DFT results

Calculations on LiInSiTe4 (I-4, tetragonal) with hybrid DFT (HSE06) yield a computed minimum direct band gap of 2.59 eV. With hybrid DFT (HSE06), we obtain for K2PdI6 (I4/m) a computed minimum direct band gap of 0.94 eV. With LAK, we obtain for LiSrP (P6_3/mmc, hexagonal) a computed minimum direct band gap of 2.11 eV. Calculations on BPH3F5 (P1, triclinic) with r2SCAN+D4 yield a computed minimum direct band gap of 7.48 eV. Calculations on MgRuSe2 (P-3m1, trigonal) with hybrid DFT (HSE06) yield a computed minimum direct band gap of 1.54 eV. Calculations on Nd(OH)3·H2O (P2_1/m, monoclinic) with DFT (r2SCAN) (remark: 4f levels left out) yield a computed minimum direct band gap of 5.37 eV. Measurements on CuSbS2 (Pnma) find a smallest direct gap of 1.41 eV (orthorhombic chalcostibite, powder, UV-VIS-NIR diffuse reflectance) and a density of 4.95 g/cm³ (chalcostibite, natural mineral). Calculations on CuSbS2 (copper antimony disulfide) (Pnma, orthorhombic) with HSE06+D3 yield a computed minimum direct band gap of 1.82 eV, a crystal density of 5.25 g/cm^3 and a decomposition energy (negative if stable) of -39 meV per atom. With hybrid DFT (HSE06), we obtain for BaLa2ZnS5 (I4/mcm, tetragonal) a computed minimum direct band gap of 2.33 eV. With hybrid DFT (HSE06), we obtain for Cs2SbICl6 (Fm-3m, cubic) a computed minimum direct band gap of 0.92 eV. Calculations on Rb2HfI6 (Fm-3m) with hybrid DFT (HSE06) yield a computed minimum direct band gap of 2.96 eV. Calculations on Sr2TmNbO6 (Imm2, orthorhombic) with hybrid DFT (HSE06) (remark: 4f levels left out) yield a computed minimum direct band gap of 4.60 eV. With DFT (r2SCAN), we obtain for SrSi7P10 (P1) a computed minimum direct band gap of 1.12 eV. With PBE0, we obtain for KDy(CO3)2 (C2/c, monoclinic) (remark: 4f levels left out) a computed minimum direct band gap of 6.97 eV. With hybrid DFT (HSE06), we obtain for NaSrBi (P-62m, hexagonal) a computed minimum direct band gap of 0.80 eV and a computed band gap with SOC of 0.29 eV. In the lab, La3Au3Sb4 (I-43d) shows a smallest direct gap of 0.7 eV (polycrystal, optical reflectivity). With hybrid DFT (HSE06), we obtain for La3Au3Sb4 (I-43d) a computed minimum direct band gap of 1.05 eV. Experimentally, LiNiO2 (R-3m) has a band gap of 0.4 eV (powder). With r2SCAN+U, we obtain for LiNiO2 (lithium nickel oxide) (C2/m, monoclinic) a computed minimum direct band gap of 0.41 eV. Measurements on AgBiP2Se6 (R-3) find a smallest direct gap of 1.67 eV (20 K, micro-thermoreflectance). Calculations on AgBiP2Se6 (R-3) with hybrid DFT (HSE06) yield a computed minimum direct band gap of 2.33 eV. With hybrid DFT (HSE06), we obtain for BaY2CuO5 (Y211) (Pnma, orthorhombic) a computed minimum direct band gap of 3.77 eV. With hybrid DFT (HSE06), we obtain for LiCaSb (Pnma, orthorhombic) a computed minimum direct band gap of 1.17 eV. With DFT (r2SCAN), we obtain for Ag2AsCl5 (P-1, triclinic) a computed minimum direct band gap of 2.24 eV. With r2SCANh, we obtain for BC2N (Pmm2, orthorhombic) a computed minimum direct band gap of 2.89 eV, a crystal density of 3.48 g/cm^3 and a decomposition energy (negative if stable) of 537 meV per atom. With hybrid DFT (HSE06), we obtain for Cs2Li3GaO4 (Ibam, orthorhombic) a computed minimum direct band gap of 5.53 eV, a crystal density of 4.68 g/cm^3 and a decomposition energy (negative if stable) of -18 meV per atom. Calculations on WMoOBr3Cl4 (P1) with r2SCAN+rVV10 yield a computed minimum direct band gap of 0.68 eV. With hybrid DFT (HSE06), we obtain for Cs2HgSn (Cmcm, orthorhombic) a computed minimum direct band gap of 0.69 eV. Calculations on LiBaAlF6 (F-43m, cubic) with r2SCAN0 yield a computed minimum direct band gap of 11.58 eV, a crystal density of 4.06 g/cm^3 and a decomposition energy (negative if stable) of 40 meV per atom. With r2SCAN+rVV10, we obtain for AgBi2F12 (P-1, triclinic) a computed minimum direct band gap of 1.12 eV. Calculations on Li2ReN3 (Imm2, orthorhombic) with DFT (PBE) yield a computed minimum direct band gap of 2.03 eV. With hybrid DFT (HSE06), we obtain for Ge3TeCl4 (C2, monoclinic) a computed minimum direct band gap of 2.40 eV. With hybrid DFT (HSE06), we obtain for BaLaH5 (I41md) a computed minimum direct band gap of 2.53 eV. With hybrid DFT (HSE06), we obtain for KZnAlAs2 (P3m1, trigonal) a computed minimum direct band gap of 1.33 eV. With hybrid DFT (HSE06), we obtain for elpasolite-type Cs2KAgF6 a computed minimum direct band gap of 3.09 eV. With hybrid DFT (HSE06), we obtain for Ag2TeS3 (P6_3cm, hexagonal) a computed minimum direct band gap of 1.90 eV.